SrMg<sub>2</sub>P<sub>2</sub>O<sub>8</sub> (space group R-3) was studied in r2SCAN, where its length of lattice vector a equals 4.823 angstrom, its length of lattice vector c equals 21.78 angstrom, its mass density equals 3.704 g/cm3 and its mean nearest-neighbor separation equals 1.714 angstrom.
WAlO<sub>4</sub> (space group C2/m) was studied in r2SCAN, where its length of lattice vector a equals 9.123 angstrom, its lattice parameter b equals 5.730 angstrom, its length of lattice vector c equals 4.565 angstrom, its mass density equals 7.655 g/cm3, its mean nearest-neighbor separation equals 1.897 angstrom and its angle β between the conventional lattice vectors a and c equals 92.31 degrees. Experimentally, it has a = 9.069, b = 5.705, c = 4.541 Å (X-ray diffraction, on the paper's own axes) and a density of 7.69 g/cm³ (single crystal).
Bi<sub>2</sub>O<sub>2</sub>Se (bismuth oxyselenide) (space group I4/mmm) was studied in HSE06, where its length of lattice vector a equals 3.876 angstrom, its length of lattice vector c equals 12.24 angstrom, its mass density equals 9.551 g/cm3, its mean nearest-neighbor separation equals 2.503 angstrom and its mean bond length at the Bi site for 4-fold coordination equals 2.308 angstrom. In the lab, it shows a = 3.88, c = 12.16 Å (tetragonal layered).
L12 HfPt3 (space group Pm-3m) was studied in r2SCAN, where its length of lattice vector a equals 4.007 angstrom, its mass density equals 19.71 g/cm3, its mean nearest-neighbor separation equals 2.833 angstrom, its shortest Hf–neighbor distance in the first coordination shell equals 2.833 angstrom and its largest Hf–ligand distance in the first coordination shell equals 2.833 angstrom.
Within r2SCAN, BaAl<sub>2</sub>Po<sub>4</sub> (space group I422) is found to have a length of lattice vector a of 8.859 angstrom, a length of lattice vector c of 6.904 angstrom, a mass density of 6.296 g/cm3, a mean nearest-neighbor separation of 2.878 angstrom and a mean bond length at the Al site for 4-fold coordination of 2.738 angstrom.
Within r2SCAN, Sn<sub>3</sub>GeO<sub>8</sub> (space group P-4m2) (pressure: 5 GPa) is found to have a length of lattice vector a of 3.902 angstrom, a length of lattice vector c of 9.825 angstrom, a mass density of 6.180 g/cm3, a mean nearest-neighbor separation of 1.963 angstrom, a shortest O–neighbor distance in the first coordination shell of 1.841 angstrom and a largest O–ligand distance in the first coordination shell of 2.086 angstrom.
α-quartz SiO2 (space group P3221) was studied in r2SCAN, where its length of lattice vector a equals 4.921 angstrom, its length of lattice vector c equals 5.416 angstrom, its mass density equals 2.635 g/cm3, its mean nearest-neighbor separation equals 1.612 angstrom, its shortest O–neighbor distance in the first coordination shell equals 1.612 angstrom and its largest O–ligand distance in the first coordination shell equals 1.616 angstrom. Measurements on SiO2 (P3221) find a = 4.9, c = 5.39 Å (quartz) and a density of 2.65 g/cm³ (β-quartz (low-temperature, trigonal), 298 K).
MgHfPtZn (space group F-43m) (pressure: 15 GPa) was studied in r2SCAN, where its length of lattice vector a equals 6.268 angstrom, its mass density equals 12.49 g/cm3, its mean nearest-neighbor separation equals 2.714 angstrom, its shortest Zn–neighbor distance in the first coordination shell equals 2.714 angstrom, its largest Zn–ligand distance in the first coordination shell equals 2.714 angstrom and its volume change equals -8.783 %.
WSi (space group P4/nmm) was studied in r2SCAN, where its length of lattice vector a equals 3.167 angstrom, its length of lattice vector c equals 5.578 angstrom, its mass density equals 12.58 g/cm3, its mean nearest-neighbor separation equals 2.567 angstrom, its shortest Si–neighbor distance in the first coordination shell equals 2.567 angstrom and its largest Si–ligand distance in the first coordination shell equals 3.167 angstrom.
Zr3PbO8 (space group I-42m) was studied in r2SCAN, where its length of lattice vector a equals 5.143 angstrom, its length of lattice vector c equals 10.65 angstrom, its mass density equals 7.176 g/cm3, its mean nearest-neighbor separation equals 2.081 angstrom and its mean bond length at the Zr site for 4-fold coordination equals 2.089 angstrom.
Within r2SCAN, Cu3AgIn (space group Cm) (at 20 GPa) is found to have a length of lattice vector a of 7.602 angstrom, a lattice parameter b of 3.988 angstrom, a length of lattice vector c of 5.273 angstrom, a mass density of 10.64 g/cm3, a mean nearest-neighbor separation of 2.482 angstrom and a shortest Cu–neighbor distance in the first coordination shell of 2.428 angstrom.
Within r2SCAN, V<sub>3</sub>Ta<sub>2</sub>NbC<sub>6</sub> (space group P4mm) is found to have a length of lattice vector a of 3.067 angstrom, a length of lattice vector c of 13.02 angstrom, a mass density of 9.215 g/cm3 and a mean nearest-neighbor separation of 2.097 angstrom.